DFT results

Task: estimate the PBE+D3 result for Cs2CdSn3Se8 (space group P212121).
Answer: formation energy from the elements -0.6 eV atom⁻¹

Experiment gives TaAl3 (I4/mmm) a = 3.85 Å (TiAl3 type (DO22)).
Q: What does r2SCAN+D4 give for D022 tantalum trialuminide?
A: The a is 3.826 angstrom and the cell length c is 8.483 angstrom.

When YIr2 (Fd-3m) is measured, the formation enthalpy is -178.2 kJ/mol (powder, direct synthesis calorimetry at 1473 K).
Task: estimate the DFT (r2SCAN) result for cubic Laves phase YIr2.
Answer: formation energy from the elements -0.9 eV atom⁻¹

As measured, CoGa3 (P42/mnm) has a = 6.26, c = 6.48 Å (CoGa3 type, tP16).
Q: What does HSEsol give for CoGa3 (space group No. 136)?
A: The a is 6.130 angstrom and the cell length c is 6.294 angstrom.

In the lab, BiTeI (P-3m1) shows a band gap of 0.38 eV.
Q: What does G₀W₀@r2SCAN give for bismuth tellurium iodide (BiTeI) (space group No. 156) (geometry optimized at the r²SCAN+rVV10 level)?
A: The calculated smallest valence-to-conduction band separation at the same k-point is 1.92 eV.

As measured, BiMn2O5 (Pbam) has a volume of 11.59 Å³/atom (diffraction).
Q: What does vdW-DF3-opt2 give for BiMn2O5 (space group No. 55)?
A: The cell volume per atom is 11 Å³ per atom.

When IrSb3 (Im-3) is measured, the longitudinal speed of sound is 4675 m/s, or 4.675 km/s (skutterudite, 298 K, ultrasonic), the transverse speed of sound is 2717 m/s (skutterudite, 298 K, ultrasonic) and the Debye temperature is 303 K (skutterudite).
Q: What does r2SCAN+D4 give for skutterudite iridium triantimonide?
A: The longitudinal velocity of sound is 4.72 km s⁻¹, the speed of sound (shear) is 2.75 km s⁻¹ and the Debye temp. is 310 K.

Q: What does PBE0 give for Ba3V4O13 (space group C2/c)?
A: The electronic contribution to the dielectric constant is 3.12.

Q: What does PBE+D3 give for Ba2GaSe4 (space group No. 14)?
A: The formation energy from the elements is -1.5 eV atom⁻¹.

Task: estimate the AM05 result for Ti2AlC MAX phase (space group P63/mmc).
Answer: cell volume per atom 14 Å³ per atom

Task: estimate the G₀W₀@HSE06 result for Zn2MoO4(SeO3) (space group No. 4) (at the r2SCAN geometry).
Answer: calculated smallest valence-to-conduction band separation at the same k-point 6.62 eV

Task: estimate the DFT-LDA result for HfAu3 (space group No. 59).
Answer: formation energy from the elements -0.5 eV atom⁻¹

In the lab, Ta (Im-3m) shows a C44 of 82.6 GPa (cubic, single crystal, 298 K).
Task: estimate the MS2 result for bcc elemental tantalum.
Answer: second-order elastic constant C33 284 GPa, second-order elastic constant C44 76.4 GPa and second-order elastic constant C66 76.4 GPa

Experimentally, BeH2 (Ibam) has a = 4.16, b = 9.082, c = 7.707 Å (diffraction, on the paper's own axes).
Q: What does optB86b-vdW give for α-beryllium dihydride?
A: The a is 4.076 angstrom, the unit-cell parameter b is 8.939 angstrom and the cell length c is 7.629 angstrom.

In the lab, Y2Fe14B (P42/mnm) shows a saturation moment per atom of 1.79 μB (tetragonal R2Fe14B, 77 K).
Q: What does r2SCAN+rVV10 give for Y2Fe14B (space group P42/mnm)?
A: The net magnetic moment μ is 1.9 μ_B/atom.

Experimentally, BaAg2SnS4 (I222) has a volume of 24.78 Å³/atom (diffraction).
Task: estimate the PBE0 result for BaAg2SnS4 (space group I222).
Answer: cell volume per atom 26 Å³ per atom

Experimentally, CaCO3 (Pnma) has a volume of 11.35 Å³/atom (diffraction).
Q: What does PBE+D3 give for aragonite (calcium carbonate)?
A: The cell volume per atom is 11 Å³ per atom.

Task: estimate the r2SCANh result for cubanite (CuFe2S3) (space group No. 62).
Answer: formation energy from the elements -0.6 eV atom⁻¹

In experiments on TmTe (Fm-3m), a = 6.346 Å.
Task: estimate the r2SCANh result for NaCl-type thulium(II) telluride (4f states included as valence states).
Answer: a 6.328 angstrom

As measured, GaBr3 (phase not stated) has a formation enthalpy of -386.6 kJ/mol (298 K).
Q: What does DFT-LDA give for gallium bromide (GaBr3) (space group No. 14)?
A: The formation energy from the elements is -0.7 eV atom⁻¹.

Measurements on Si3N4 (Fd-3m) find a = 7.8 Å (γ, powder, X-ray diffraction).
Q: What does PBE0 give for spinel trisilicon tetranitride?
A: The a is 7.711 angstrom.

Q: What does revPBE give for L12 NbRh3?
A: The compression modulus is 242 GPa.

Experiment gives LaSb (Fm-3m) a cohesive energy of 913 kJ/mol (heats of formation).
Q: What does DFT (r2SCAN) give for rock-salt lanthanum monoantimonide (space group No. 225)?
A: The atomisation energy per atom is 4.77 eV atom⁻¹.

Q: What does r2SCAN+rVV10 give for Ni2NbAl (space group No. 225)?
A: The atomisation energy per atom is 5.53 eV atom⁻¹.

Measurements on Pr2O3 (P321) find a volume of 15.40 Å³/atom (diffraction).
Q: What does DFT (PBE) give for A-type Pr2O3 (space group P-3m1)?
A: The cell volume per atom is 16 Å³ per atom.

Measurements on GaS (P63/mmc) find an electronic permittivity of 6.7 (hexagonal, in the basal plane).
Q: What does BLYP give for β-gallium monosulfide (remark: it relaxed far from the starting structure)?
A: The electronic contribution to the dielectric constant is 3.77.

As measured, LiZnNbO4 (P4322) has a = 6.08, c = 8.399 Å (diffraction).
Q: What does HSEsol give for tetragonal spinel lithium zinc niobate (space group No. 95)?
A: The a is 6.026 angstrom and the cell length c is 8.302 angstrom.

Experimentally, Cu3NbS4 (P-43m) has a volume of 20.80 Å³/atom (294 K, diffraction).
Task: estimate the vdW-DF2 result for sulvanite copper niobium sulfide (space group No. 215).
Answer: cell volume per atom 23 Å³ per atom

Experiment gives CdIn2S4 (Fd-3m) a volume of 22.48 Å³/atom (diffraction).
Task: estimate the DFT (r2SCAN) result for cubic cadmium thioindate.
Answer: cell volume per atom 23 Å³ per atom

When InTaO4 (P2/c) is measured, a = 4.826, b = 5.775, c = 5.155 Å (wolframite, powder XRD, on the paper's own axes).
Q: What does hybrid DFT (HSE06) give for wolframite indium orthotantalate?
A: The a is 4.837 angstrom, the unit-cell parameter b is 5.798 angstrom, the cell length c is 5.163 angstrom and the β is 91.35 °.

Q: What does LAK give for triclinic cupric tungstate?
A: The aggregate shear modulus is 54.6 GPa, the Young's modulus of a randomly oriented polycrystal is 141 GPa, the isotropic transverse contraction ratio is 0.293, the second-order elastic constant C11 is 185 GPa, the second-order elastic constant C12 is 103 GPa and the second-order elastic constant C13 is 106 GPa.

Q: What does PBE0 give for BST 50/50 (BaSrTi2O6) (space group No. 225)?
A: The formation energy from the elements is -3.3 eV atom⁻¹.